Simulation summary

| crystal | space group | system | method | remark | result | experiment |
|---|---|---|---|---|---|---|
| ordered Sn0.25Si0.75 | R-3m, #166 | - | PBEsol | - | elastic stiffness c44 39.44 GPa; Poisson's ratio (Voigt–Reuss–Hill average) 0.254; Vickers hardness (empirical model) 6.662 GPa; polycrystalline P-wave velocity 6.084 km/s; shear sound speed (polycrystalline) 3.492 km/s; Debye temperature from elastic wave velocities 404.4 K | - |
| ScSbTe3 | - | sheet | SevenNet-l3i5 (machine-learned potential) | - | heat of formation -0.7 eV atom⁻¹ | - |
| Nb3Sn | Pm-3m, #221 | - | PBE | doubtful | average band velocity magnitude at E_F 2.970 10⁵ m/s | - |
| fluorite-type CoSi2 | Fm-3m, #225 | - | PBEsol | - | mean atomic volume 13 Å3/atom | volume 12.87 Å³/atom (diffraction) |
| hexagonal Ta5Si3 | P63/mcm, #193 | - | r²SCAN | doubtful: it includes the strain energy of another functional's geometry | heat of formation -0.5 eV atom⁻¹ | Ta5Si3 (I4/mcm): formation enthalpy -334.9 kJ/mol |
| InN | P63/mmc | - | PBEsol | - | mean atomic volume 13 Å3/atom | InN (P63mc): volume 15.39 Å³/atom (diffraction) |
| Ga4AsSb3 | Fmm2 | - | r²SCAN | - | mean atomic volume 27 Å3/atom | - |
| hcp Ru | - | (10-10) in-plane biaxial strain of +3% | PBE | - | lowest ω_opt(Γ) (< 0 if imaginary) 166.7 cm-1 | - |
| NaYVO4 | Pbcm, #57 | - | r²SCAN | - | magnetization M 0.0 μB per atom | - |
| Ba2LaNbO6 | C2/m, #12 | (001) in-plane biaxial strain of -1.2% | PBE | - | electron effective mass 0.80 m₀ | - |
| HgBe3S4 | Pm, #6 | at 4.5 GPa | PBEsol | - | mean atomic volume 16 Å3/atom | - |
| NiAl2 | P-3m1, #164 | - | LDA | - | mean atomic volume 13 Å3/atom | - |
| ordered Sc0.5In0.5N | P3m1, #156 | - | PBE | - | mean atomic volume 12 Å3/atom | - |
| anatase TiO2 | I41/amd | at 9 GPa | HSE03 | - | calculated min. direct gap 3.776 eV | TiO2 (anatase, I41/amd) at ambient pressure: smallest direct gap 3.98 eV (experiment quoted from earlier work) |
| Ga5InN6 | P3m1, #156 | (0001) in-plane biaxial strain of -0.5% | r²SCAN | - | strain perpendicular to the (0001) plane 0.257 % | - |
| LiBiO2 | R-3m, #166 | - | SevenNet-l3i5 (machine-learned potential) | - | elastic stiffness c44 19.82 GPa; Poisson's ratio (Voigt–Reuss–Hill average) 0.391; polycrystalline P-wave velocity 3.624 km/s; shear sound speed (polycrystalline) 1.533 km/s; Debye temperature from elastic wave velocities 215.3 K | - |